[HISS] cubic BaFeO3 (space group #221), (111) plane strained biaxially by -1.2%: volume = 12 Å³/atom; vs experimental value: unstrained BaFeO3 (R3m): volume = 13.08 Å³/atom (293 K, diffraction)
[TM] Al1 Cu1 Pt2 (space group #47): volume = 14 Å³/atom
[r2SCAN] Na1 S1 Se1 Y1 (space group #160): volume = 24 Å³/atom
[PBEsol] barium disulfide (space group #140), (001) plane strained biaxially by +1.5%: volume = 27 Å³/atom; vs experimental value: unstrained BaS2 (C2/c): volume = 29.04 Å³/atom (diffraction)
[r2SCAN] Ga1 Lu1 O1 Y2 (space group #123), at a pressure of 15 GPa: volume = 18 Å³/atom
[TM] PdCd2Au (space group Fmmm): volume = 17 Å³/atom
[PBEsol] As1 Ga5 P1 Sb3 (space group #160): volume = 26 Å³/atom
[LDA] Ge6 Pb2 Si1 Sn7 (space group #6): volume = 28 Å³/atom
[SevenNet-0 (machine-learned potential)] In3N2P (space group P3m1), +3% uniaxial strain along [11-20]: volume = 19 Å³/atom
[LAK] aluminum oxide (space group #160): volume = 9 Å³/atom; vs experimental value: Al2O3 (R-3c): volume = 8.47 Å³/atom (300 K, diffraction)
[HSE12] Ag1 Ir7 (space group #123): volume = 14 Å³/atom
[HSE06] ordered Sn0.5Ge0.3Si0.2 (space group #160): volume = 28 Å³/atom